GGA-PBEsol gives Cd4 Mg3 Se1 Te6 (Cm) ((001) in-plane biaxial strain of +2%) a lattice parameter a of 15.29 angstrom, a lattice constant b of 4.620 angstrom, a lattice parameter c of 13.18 angstrom, a theoretical density of 4.894 g/cc, a nearest-neighbor distance averaged over all atoms of 2.749 angstrom and a minimum first-shell coordination distance d_min of Cd of 2.662 angstrom. GGA-PBEsol gives Mg2CdZnO4 (P3m1) (+2% biaxial strain in the (11-20) plane) a lattice parameter a of 3.356 angstrom, a lattice parameter c of 10.97 angstrom, a theoretical density of 4.603 g/cc, a nearest-neighbor distance averaged over all atoms of 2.006 angstrom, a minimum first-shell coordination distance d_min of O of 1.970 angstrom and a longest O–neighbour distance in the first coordination sphere of 2.220 angstrom. GGA-PBEsol gives O3 Pb1 Zr1 (P4mm) a lattice parameter a of 4.105 angstrom, a lattice parameter c of 4.251 angstrom, a theoretical density of 8.029 g/cc and a nearest-neighbor distance averaged over all atoms of 2.125 angstrom. As measured, O3 Pb1 Zr1 (Pbam) has a density of 8.3 g/cm³. PBE+D3(BJ) gives ordered Mo0.5W0.5S2 (P-6m2) ((0001) in-plane biaxial strain of -1%) a lattice parameter a of 3.119 angstrom, a lattice parameter c of 12.14 angstrom, a theoretical density of 6.622 g/cc, a nearest-neighbor distance averaged over all atoms of 2.397 angstrom, a minimum first-shell coordination distance d_min of W of 2.401 angstrom and a longest W–neighbour distance in the first coordination sphere of 2.401 angstrom. GGA-PBEsol gives Hg2MgZnS4 (P3m1) (P3m1 order with 20% unlike pairs) a lattice parameter a of 4.026 angstrom, a lattice parameter c of 13.19 angstrom, a theoretical density of 5.551 g/cc and a nearest-neighbor distance averaged over all atoms of 2.439 angstrom. GGA-PBEsol gives D022 TiAl3 (I4/mmm) (at 3 GPa) a lattice parameter a of 3.784 angstrom, a lattice parameter c of 8.480 angstrom, a theoretical density of 3.523 g/cc, a nearest-neighbor distance averaged over all atoms of 2.676 angstrom, a minimum first-shell coordination distance d_min of Ti of 2.676 angstrom and a longest Ti–neighbour distance in the first coordination sphere of 2.842 angstrom. Measurements on TiAl3 (D0_22, I4/mmm) at ambient pressure find a = 3.84, c = 8.58 Å. Measurements on TiAl3 (I4/mmm) at ambient pressure find a density of 3.4 g/cm³. GGA-PBEsol gives LaPdCu4 (R3m) (at 3 GPa) a lattice parameter a of 4.935 angstrom, a lattice parameter c of 12.94 angstrom, a theoretical density of 9.117 g/cc, a nearest-neighbor distance averaged over all atoms of 2.597 angstrom, a minimum first-shell coordination distance d_min of La of 2.893 angstrom and a longest La–neighbour distance in the first coordination sphere of 3.147 angstrom. GGA-PBE gives Ge1 Se2 (I-42d) (under uniaxial strain of +4.5% in the [001] direction) a lattice parameter a of 5.892 angstrom, a lattice parameter c of 10.09 angstrom, a theoretical density of 4.374 g/cc, a nearest-neighbor distance averaged over all atoms of 2.406 angstrom, a minimum first-shell coordination distance d_min of Se of 2.406 angstrom and a longest Se–neighbour distance in the first coordination sphere of 2.406 angstrom. In the lab, unstrained Ge1 Se2 (I-42d) shows a = 5.731, c = 9.691 Å (powder X-ray diffraction). In the lab, unstrained Ge1 Se2 (layered, α-GeS2 type, P21/c) shows a density of 4.39 g/cm³. GGA-PBE predicts that Co2 Ni1 O4 Pd1 (P2/m) ((100) in-plane biaxial strain of -0.75%) has a lattice parameter a of 4.941 angstrom, a lattice constant b of 2.822 angstrom, a lattice parameter c of 5.974 angstrom, a theoretical density of 7.166 g/cc, a nearest-neighbor distance averaged over all atoms of 1.881 angstrom and a minimum first-shell coordination distance d_min of O of 1.858 angstrom. GGA-PBEsol gives FeCoSi4 (R-3m) (at 15 GPa) a lattice parameter a of 3.695 angstrom, a lattice parameter c of 18.09 angstrom, a theoretical density of 5.290 g/cc, a nearest-neighbor distance averaged over all atoms of 2.261 angstrom, a minimum first-shell coordination distance d_min of Si of 2.260 angstrom and a longest Si–neighbour distance in the first coordination sphere of 2.267 angstrom. PBE+D3(BJ) predicts that ordered Zr0.5Ti0.5Se2 (P2/m) ((100) in-plane biaxial strain of -1.5%) has a lattice parameter a of 5.972 angstrom, a lattice constant b of 3.559 angstrom, a lattice parameter c of 6.171 angstrom, a theoretical density of 5.760 g/cc, a nearest-neighbor distance averaged over all atoms of 2.576 angstrom and a minimum first-shell coordination distance d_min of Zr of 2.648 angstrom. GGA-PBEsol predicts that Ga1 In1 O4 Zn1 (R3m) ((0001) in-plane biaxial strain of +1.2%) has a lattice parameter a of 3.357 angstrom, a lattice parameter c of 25.50 angstrom, a theoretical density of 6.283 g/cc, a nearest-neighbor distance averaged over all atoms of 1.990 angstrom, a minimum first-shell coordination distance d_min of O of 1.939 angstrom and a longest O–neighbour distance in the first coordination sphere of 2.208 angstrom. Measurements on Ga1 In1 O4 Zn1 (amorphous) find a density of 5.9 g/cm³ (film, X-ray reflectivity). rev-vdW-DF2 predicts that ordered MnSe0.25Te0.75 (Pmm2) has a lattice parameter a of 4.062 angstrom, a lattice constant b of 4.064 angstrom, a lattice parameter c of 12.05 angstrom, a theoretical density of 5.687 g/cc, a nearest-neighbor distance averaged over all atoms of 2.587 angstrom and a minimum first-shell coordination distance d_min of Te of 2.652 angstrom. r²SCAN gives O6 Pb1 Sr2 Zr1 (Fm-3m) (under 2.5 GPa pressure) a lattice parameter a of 8.331 angstrom, a theoretical density of 6.544 g/cc, a nearest-neighbor distance averaged over all atoms of 2.237 angstrom, a minimum first-shell coordination distance d_min of Pb of 2.114 angstrom, a longest Pb–neighbour distance in the first coordination sphere of 2.114 angstrom and a volume strain εV of -1.599 %. GGA-PBE gives K2 Sn1 Te3 (Cmce) a lattice parameter a of 23.39 angstrom, a lattice constant b of 8.784 angstrom, a lattice parameter c of 8.828 angstrom, a theoretical density of 4.246 g/cc, a nearest-neighbor distance averaged over all atoms of 3.059 angstrom and a minimum first-shell coordination distance d_min of Sn of 2.772 angstrom. Experiment gives it a = 23.151, b = 8.628, c = 8.654 Å (170 K, diffraction, on the paper's own axes). GGA-PBEsol gives Al1 O4 Ta1 (Cmmm) a lattice parameter a of 6.388 angstrom, a lattice constant b of 6.518 angstrom, a lattice parameter c of 2.983 angstrom, a theoretical density of 7.270 g/cc, a nearest-neighbor distance averaged over all atoms of 1.943 angstrom and a minimum first-shell coordination distance d_min of O of 1.930 angstrom. In experiments on Al1 O4 Ta1 (alumotantite, Pbcn), the density is 7.47 g/cm³. GGA-PBE gives ordered Ge0.6Sn0.4Se0.4Te0.6 (I4mm) (under 2 GPa pressure) a lattice parameter a of 4.234 angstrom, a lattice parameter c of 30.39 angstrom, a theoretical density of 6.072 g/cc, a nearest-neighbor distance averaged over all atoms of 2.808 angstrom and an average distance from the Ge site to its 6 nearest neighbors of 3.007 angstrom. GGA-PBE gives Co1 Pd2 Pt1 Si4 (Pm) a lattice parameter a of 5.511 angstrom, a lattice constant b of 3.448 angstrom, a lattice parameter c of 6.007 angstrom, a theoretical density of 8.428 g/cc, a nearest-neighbor distance averaged over all atoms of 2.375 angstrom and a lattice angle β of the conventional cell of 90.52 deg. GGA-PBE gives Ge2 Ni3 Pt5 Si6 (Pm) (under uniaxial strain of -1.2% in the [100] direction) a lattice parameter a of 5.476 angstrom, a lattice constant b of 3.560 angstrom, a lattice parameter c of 11.91 angstrom, a theoretical density of 10.48 g/cc, a nearest-neighbor distance averaged over all atoms of 2.384 angstrom and a minimum first-shell coordination distance d_min of Pt of 2.395 angstrom. PBE+D3(BJ) gives WMoSSe3 (P3m1) (+1.5% biaxial strain in the (0001) plane) a lattice parameter a of 3.295 angstrom, a lattice parameter c of 25.06 angstrom, a theoretical density of 7.734 g/cc, a nearest-neighbor distance averaged over all atoms of 2.500 angstrom, a minimum first-shell coordination distance d_min of Mo of 2.425 angstrom and a longest Mo–neighbour distance in the first coordination sphere of 2.539 angstrom. r²SCAN predicts that Ag1 In1 Te2 (I-42d) has a lattice parameter a of 6.515 angstrom, a lattice parameter c of 12.84 angstrom, a theoretical density of 5.826 g/cc, a nearest-neighbor distance averaged over all atoms of 2.800 angstrom and a shortest interatomic distance involving Ag of 2.794 angstrom. Experimentally, it has a = 6.42, c = 12.59 Å (chalcopyrite, 298 K) and a density of 6.12 g/cm³ (chalcopyrite, X-ray). PBE+D3(BJ) gives B3 Ga1 N2 P2 (Imm2) a lattice parameter a of 3.001 angstrom, a lattice constant b of 14.90 angstrom, a lattice parameter c of 5.092 angstrom, a theoretical density of 2.801 g/cc, a nearest-neighbor distance averaged over all atoms of 1.705 angstrom and a minimum first-shell coordination distance d_min of N of 1.430 angstrom. GGA-PBE gives ScNbH2 (Pmmm) a lattice parameter a of 3.068 angstrom, a lattice constant b of 3.089 angstrom, a lattice parameter c of 4.916 angstrom, a theoretical density of 4.984 g/cc, a nearest-neighbor distance averaged over all atoms of 1.949 angstrom and a minimum first-shell coordination distance d_min of Nb of 1.928 angstrom. GGA-PBE gives C1 Hf4 N3 (C2/m) a lattice parameter a of 10.71 angstrom, a lattice constant b of 3.228 angstrom, a lattice parameter c of 5.590 angstrom, a theoretical density of 13.41 g/cc, a nearest-neighbor distance averaged over all atoms of 2.268 angstrom and a lattice angle β of the conventional cell of 99.97 deg. GGA-PBEsol gives NbW2Si6 (Fmmm) (+2% uniaxial strain along [001]) a lattice parameter a of 4.549 angstrom, a lattice constant b of 7.901 angstrom, a lattice parameter c of 13.94 angstrom, a theoretical density of 8.341 g/cc, a nearest-neighbor distance averaged over all atoms of 2.621 angstrom and a minimum first-shell coordination distance d_min of W of 2.624 angstrom. GGA-PBE predicts that Al2 O3 (R3m) (under uniaxial strain of +2.4% in the [0001] direction) has a lattice parameter a of 3.024 angstrom, a lattice parameter c of 17.92 angstrom, a theoretical density of 3.579 g/cc, a nearest-neighbor distance averaged over all atoms of 1.888 angstrom, a minimum first-shell coordination distance d_min of Al of 1.747 angstrom and a longest Al–neighbour distance in the first coordination sphere of 2.047 angstrom. Experimentally, unstrained Al2 O3 (phase not stated) has a density of 4 g/cm³ (fiber). r²SCAN gives bcc La a lattice parameter a of 4.256 angstrom, a theoretical density of 5.984 g/cc, a nearest-neighbor distance averaged over all atoms of 3.686 angstrom, a minimum first-shell coordination distance d_min of La of 3.686 angstrom and a longest La–neighbour distance in the first coordination sphere of 3.686 angstrom. Experimentally, La (Im-3m) has a = 4.26 Å (γ (bcc), above 865 °C) and a density of 5970 kg/m³ (γ, bcc, high-temperature phase, stable above 868 C). r²SCAN predicts that Ti4Nb2C3N3 (Pm) (-0.8% biaxial strain in the (001) plane) has a lattice parameter a of 5.284 angstrom, a lattice constant b of 3.039 angstrom, a lattice parameter c of 7.587 angstrom, a theoretical density of 6.205 g/cc, a nearest-neighbor distance averaged over all atoms of 2.137 angstrom and a minimum first-shell coordination distance d_min of C of 2.111 angstrom. PBE+D3(BJ) predicts that O2 Sn1 (P63mc) ((0001) in-plane biaxial strain of +1.5%) has a lattice parameter a of 3.280 angstrom, a lattice parameter c of 8.608 angstrom, a theoretical density of 6.240 g/cc, a nearest-neighbor distance averaged over all atoms of 2.130 angstrom, a minimum first-shell coordination distance d_min of Sn of 2.128 angstrom and a longest Sn–neighbour distance in the first coordination sphere of 2.136 angstrom. Measurements on unstrained O2 Sn1 (tetragonal, P42/mnm) find a density of 6.85 g/cm³ (298 K). GGA-PBE predicts that ordered In0.2Al0.8 (R-3m) has a lattice parameter a of 3.005 angstrom, a lattice parameter c of 36.18 angstrom, a theoretical density of 3.922 g/cc and a nearest-neighbor distance averaged over all atoms of 2.860 angstrom. rev-vdW-DF2 gives Ge2 Sb1 Sc1 Te5 (P3m1) ((0001) in-plane biaxial strain of -0.75%) a lattice parameter a of 4.183 angstrom, a lattice parameter c of 17.18 angstrom, a theoretical density of 6.061 g/cc, a nearest-neighbor distance averaged over all atoms of 2.923 angstrom, a minimum first-shell coordination distance d_min of Te of 2.879 angstrom and a longest Te–neighbour distance in the first coordination sphere of 3.263 angstrom. GGA-PBEsol gives Cr1 H2 Sc1 (Pmmm) a lattice parameter a of 2.972 angstrom, a lattice constant b of 3.182 angstrom, a lattice parameter c of 4.233 angstrom, a theoretical density of 4.105 g/cc, a nearest-neighbor distance averaged over all atoms of 1.813 angstrom and a minimum first-shell coordination distance d_min of H of 1.757 angstrom.